First-principles data

compound, space group, system, theory, remark, result, observed
SrZnSi, P-6m2, -, r2SCAN, -, bulk modulus B 55 GPa, -
orthorhombic Pb₄GaTaO₈ (lead gallium tantalum oxide), "Cmmm, orthorhombic", on the lattice of Ba4GaTaO8, mBJ, -, reciprocal of the direction-averaged inverse hole effective mass 0.639 m_0, -
Ti2Cr3, I4/mmm, -, RPA@r2SCAN, -, formation enthalpy 0.06 eV per atom, -
Cs2ZnSi, Cmcm, -1% biaxial strain in the (001) plane, PBEsol+D3(BJ), -, me* 0.46 m_0, -
monoclinic PdCo₂NiGe₄ (palladium cobalt nickel germanide), "Pm, monoclinic", -, MACE-MPA-0 (machine-learned potential), -, polycrystalline shear modulus in the Voigt-Reuss-Hill approximation 58.60 GPa; E_Hill 153.3 GPa; Voigt-Reuss-Hill Poisson ratio ν_VRH 0.308; polycrystalline P-wave velocity 4.995 km/s; S-wave velocity of the polycrystalline material 2.632 km/s; elastic Debye temperature θD 362.9 K, -
Ir2RhCu21, P2/m, -, PET-OMat-S (machine-learned potential), -, lowest optical phonon frequency at Γ (imaginary shown as negative) 47.15 cm-1, -
rhombohedral In₂ZrBr₆ (indium zirconium bromide), "R3̄, rhombohedral", -, LAK, doubtful, reciprocal of the direction-averaged inverse hole effective mass 0.965 m_0, -
monoclinic Ag-Cu-Ni-Sn compound Ag₄CuNiSn₂, "Pm, monoclinic", -, r2SCAN, -, formation enthalpy 0.08 eV per atom, -
rhombohedral Ga₂B₂P₃Sb, "R3m, rhombohedral", -, HSE06, -, theoretical bandgap energy 1.29 eV, -
C4H20Cl6Ir2O6, P-1, +1.6% biaxial strain in the (001) plane, r2SCAN+D3(BJ), -, maximum first-shell bond length around hydrogen 1.090 angstrom; strain along the (001) plane normal -1.550 %, -
monoclinic ordered RuAl₁.₅Ga₀.₅, "C2, monoclinic", -, HSE06, -, theoretical Eg^dir 1.715 eV, -
monoclinic ZrS₃ (zirconium sulfide), "P2₁/m, monoclinic", -, SCAN+rVV10, -, volume 21.0 Å^3/atom, -
orthorhombic V-Fe-Ir compound VFeIr₂, "Pmmm, orthorhombic", -, rSCAN, doubtful, mean density of states in a window of roughly ±0.2 eV centred on EF 0.744 states/eV per atom; Fermi velocity averaged over the Fermi surface 3.823 10⁵ m/s; near-EF spin polarization -52.04 %; largest on-site spin moment 3.142 μB, -
rhombohedral Bi₃SbSeTe₅, "R3m, rhombohedral", +3% biaxial strain in the (0001) plane, HSE06+D3, -, volume 33.8 Å^3/atom, -
monoclinic C₃H₉Br₂ITe, "C2/c, monoclinic", -, BEEF-vdW, doubtful: it includes the strain energy of another functional's geometry, formation enthalpy -0.21 eV per atom, -
trigonal Sn₂WMoSe₈ (tin tungsten molybdenum selenide), "P3m1, trigonal", -, r2SCAN+rVV10, -, volume 23.1 Å^3/atom, -
SnClF3, Cmcm, at 3 GPa, PBEsol+D3(BJ), -, me* 0.47 m_0, -
cubic Rb₃CrH₆ (rubidium chromium hydride), "Fm3̄m, cubic", -, N12, -, me* 0.83 m_0, -
monoclinic Pb₂ZnO₂Cl₂, "C2/m, monoclinic", +3% biaxial strain in the (001) plane, rev-vdW-DF2, -, volume 20.7 Å^3/atom, -
triclinic C₁₇H₂₂O₅S, "P1, triclinic", at 6 GPa, HSE06+D3(BJ), doubtful: the cell isn't fully relaxed, volume 7.1 Å^3/atom, "C17H22O5S (P1) at ambient pressure: volume 9.11 Å³/atom (100 K, diffraction)"
orthorhombic MgZn₃Se₂Te₂, "Cmm2, orthorhombic", -, evGW0@r2SCAN, -, theoretical bandgap energy 2.47 eV, -
tetragonal PbSnTe₂ (lead tin telluride), "P4/mmm, tetragonal", -2.25% biaxial strain in the (001) plane, r2SCAN, -, volume 32.2 Å^3/atom, -
rhombohedral TiNb₂WC₄ (titanium niobium tungsten carbide), "R3m, rhombohedral", -, HSE12s, -, mean density of states in a window of roughly ±0.2 eV centred on EF 0.281 states/eV per atom, -
monoclinic Ti₃V₂N₄ (titanium vanadium nitride), "C2/m, monoclinic", at 4 GPa, PET-OMAD-S (machine-learned potential), -, volume 9.6 Å^3/atom, -
cubic Ti₂O₃ (titanium oxide), "Ia3̄, cubic", -, vdW-DF-C09, -, mean density of states in a window of roughly ±0.4 eV centred on EF 0.722 states/eV per atom; near-EF spin polarization 48.20 %; largest on-site spin moment 0.953 μB, -
monoclinic Cu₂HgPbS₃Se, "Cc, monoclinic", -, r2SCAN, -, volumetric mass density 6.418 g/cm³; average nearest-neighbor distance 2.375 angstrom; cell parameter a 11.34 angstrom; cell parameter along the b axis 8.107 angstrom; lattice constant c 7.991 angstrom; angle β between the conventional lattice vectors a and c 90.28 °, -
trigonal Ba₂H₃Br, "P3̄m1, trigonal", -, HSE06, -, volume 21.8 Å^3/atom, volume 21.56 Å³/atom (diffraction)
orthorhombic CrSi₂ (chromium silicide), "Fddd, orthorhombic", -, PBEsol, -, lowest optical phonon frequency at Γ (imaginary shown as negative) 182.7 cm-1; optical reflectivity at a wavelength of 589 nm 47.71 %; refractive index at a wavelength of 589 nm 4.023; k at 589 nm 2.355; refractive index at a wavelength of 193 nm 2.078; k at 193 nm 3.958, "CrSi2 (P6222): refractive index 5.462 (at 1549.8 nm, polycrystalline film)"
trigonal Au-In-Bi compound Au₂In₂Bi, "P3̄m1, trigonal", -, r2SCAN, "doubtful: the k-mesh, or the interpolation on it, may be too coarse", mean density of states in a window of roughly ±0.2 eV centred on EF 0.391 states/eV per atom, -
monoclinic Cd₃Bi₂S₂Cl₈, "C2/m, monoclinic", -, SevenNet-l3i5+D3(BJ) (machine-learned potential), -, volume 26.2 Å^3/atom, -
trigonal MgZn₇S₅Se₃, "P3m1, trigonal", -, HSE06, -, theoretical Eg^dir 2.700 eV, -
orthorhombic AgTeS₂, "Pmn2₁, orthorhombic", -, TASK, -, mean density of states in a window of roughly ±0.2 eV centred on EF 0.152 states/eV per atom, -